First-principles data

## RbZn5 [P6/mmm]
DFT (PBEsol) results
DOS near EF (about ±0.2 eV): 0.419 states/eV per atom
ħω_p (directional average): 6.177 eV
Drude ħω_p (ab-plane component): 4.621 eV
unscreened plasma frequency along c: 8.471 eV
product of resistivity and electron mean free path, averaged over directions: 11.21 10⁻¹⁶ Ω m²
resistivity–mean free path product in the basal plane: 17.13 10⁻¹⁶ Ω m²

## BaPbF6 [R-3]
DFT (r2SCAN) results
volume per atom: 15.1 Å3/atom
experimental value: BaPbF6 (R-3m): volume = 15.08 Å³/atom (diffraction)

## tetragonal Cd₄SnSe₅ [#139]
r2SCAN+SOC results
heat of formation: -0.60 eV atom⁻¹

## rhombohedral Ra₂LaBiO₆ [#148]
hybrid DFT (HSE06) results
computed VBM–CBM gap: 3.50 eV

## rhombohedral MnRu₂Sn [#166]
DFT (PBEsol) results
volume per atom: 14.6 Å3/atom

## rhombohedral SnS₂ [#166], (0001) biaxial strain, ε = -1.6%
N12-SX results
computed minimum direct band gap: 2.576 eV
experimental value: unstrained SnS2 (P-3m1): smallest direct gap = 2.88 eV (optical measurement)

## trigonal SnSi₂ [#156], (0001) biaxial strain, ε = +3.6%
N12 results
volume per atom: 25.3 Å3/atom

## CdHg3O4 [Pm], +2% biaxial strain in the (010) plane
HSE06+D3(BJ) results
lowest ω_opt(Γ) (< 0 if imaginary): 40.70 cm⁻¹

## rhombohedral Ga₃Al₂NSb₄ [#160]
DFT (r2SCAN) results
DOS near EF (about ±0.2 eV): 0.114 states/eV per atom

## MgSc2Ti [P4/mmm]
MACE-MPA-0 (machine-learned potential) results
remark: doubtful: it relaxed to a cell whose proportions differ from the given one's by over 8%; without LO-TO splitting
maximum zone-center phonon frequency (no LO-TO splitting): 217 cm⁻¹

## InAl2P2N [P3m1]
hybrid DFT (HSE06) results
electron effective mass: 0.15 m_e

## tetragonal ZrCuAg [#107]
DFT (r2SCAN) results
resistivity–mean free path product in the basal plane: 18.12 10⁻¹⁶ Ω m²
out-of-plane (c-axis) ρλ product: 65.12 10⁻¹⁶ Ω m²

## monoclinic V₃GaO₈ [#8], -2.4% [010] uniaxial strain
DFT-LDA results
magnetization M: 0.17 Bohr magnetons per atom

## tetragonal MnNi [#123], in the unit cell of MnCu
DFT (PBEsol) results
DOS near EF (about ±0.4 eV): 1.161 states/eV per atom
highest Gamma-point phonon wavenumber of the calculated cell: 242.2 cm⁻¹
largest on-site spin moment: 2.916 μB

## monoclinic K₂Ga₂GeO₆ [#12], under an applied pressure of 9 GPa
optPBE-vdW results
computed VBM–CBM gap: 3.65 eV

## Ga2AlBSb4 [I-42m]
PBEsol+D3 results
computed VBM–CBM gap: 0.55 eV

## BaMgPd2Cd2 [P-3m1]
hybrid DFT (HSE06) results
remark: without LO-TO splitting
maximum zone-center phonon frequency (no LO-TO splitting): 191 cm⁻¹

## monoclinic La₂YCu₃O₆ [#12]
MACE-MPA-0+D3(BJ) (machine-learned potential) results
volume per atom: 17.2 Å3/atom

## tetragonal VW₂B₂ [#127]
SCAN results
DOS near EF (about ±0.2 eV): 0.396 states/eV per atom

## trigonal SeP₂O₆F₂ [#147]
rVV10 results
computed VBM–CBM gap: 3.58 eV

## tetragonal Ag₂ZnSiO₄ [#82]
hybrid DFT (HSE06) results
electron effective mass: 0.35 m_e

## tetragonal Lu₂ZnIn [#139]
hybrid DFT (HSE06) results
volume per atom: 23.4 Å3/atom

## tetragonal ZrNi₂Si₂ [#139], under an applied pressure of 10 GPa
hybrid DFT (HSE06) results
remark: without LO-TO splitting
maximum zone-center phonon frequency (no LO-TO splitting): 532 cm⁻¹

## monoclinic In₃SbS₃ [#8]
TASK results
computed VBM–CBM gap: 0.87 eV

## cubic Nb₆GaBi [#200]
DFT (PBEsol) results
DOS near EF (about ±0.2 eV): 1.377 states/eV per atom

## InGaSb2 [P-4m2]
DFT (PBEsol) results
lowest ω_opt(Γ) (< 0 if imaginary): 34.60 cm⁻¹

## cubic LiAlSi [#216]
DFT (r2SCAN) results
heat of formation: -0.27 eV atom⁻¹

## trigonal NbSTe [#156]
DFT (r2SCAN) results
DOS near EF (about ±0.2 eV): 0.773 states/eV per atom

## CsZnAs [C2/m]
PET-MAD-S 1.6+D3(BJ) (machine-learned potential) results
G_VRH: 12.84 GPa
E_VRH: 32.47 GPa
VRH Poisson's ratio: 0.264
vL (polycrystal): 2.893 km s⁻¹
S-wave velocity of the polycrystalline material: 1.638 km s⁻¹
Debye characteristic temperature from elastic data: 171.5 K

## monoclinic Rb₂NaInBr₄ [#10]
DFT (PBEsol) results
heat of formation: -1.50 eV atom⁻¹

## Mg2Al3GaO8 [Cm]
DFT (r2SCAN) results
volume per atom: 8.7 Å3/atom

## tetragonal SrAgLiGe₂ [#119]
DFT (r2SCAN) results
volume per atom: 21.2 Å3/atom